| compound | symmetry | system | functional | remark | result | measured |
|---|---|---|---|---|---|---|
| Al3In3AsP5 | Cm, monoclinic | - | DFT (PBEsol) | doubtful | electron band mass 0.22 m₀ | - |
| Pb2Cs2Br5Cl | I4/mmm, tetragonal | - | MACE-MPA-0+D3(BJ) (machine-learned potential) | - | Debye temperature from elastic wave velocities 135.7 K | - |
| (001) calcium molybdenum oxide surface | I4_1/a, tetragonal | 5.5 Å thick film | hybrid DFT (HSE06) | - | computed band gap 5.22 eV | bulk CaMoO4 (I41/a): band gap = 3.87 eV (powder, optical band gap) |
| (010) ordered Hf0.5Zr0.5O2 surface | P2_1/m, monoclinic | 5.4 Å thick film | DFT (LDA) | doubtful: it includes the strain energy of another functional's geometry | γ_surf 2.06 J m-2 | - |